compound, space group, case, theory, volume [Å³/atom], measured
VNbO4, #65, +1% biaxial strain in the (001) plane, r2SCAN meta-GGA, 11.2, -
ordered Sn0.5Ge0.5Te, #6, +3% biaxial strain in the (001) plane, DFT (PBE), 33.0, -
InBN2, #115, +1.5% uniaxial strain along [110], PBE+D3(BJ), 10.0, -
Sn6SiO8, #186, +1% uniaxial strain along [0001], DFT (PBE), 19.2, unstrained Sn6SiO8 (P63mc): volume = 18.77 Å³/atom (diffraction)